Compound; Symmetry; Case; Theory; Remark; top zone-centre optical mode [cm-1]; observed
CuBr (copper monobromide); #205; at 2 gigapascals; DFT-PBEsol; without LO-TO splitting; 210; CuBr (F-43m) at ambient pressure: highest zone-centre phonon = 135 cm⁻¹ (77 K, inelastic neutron scattering)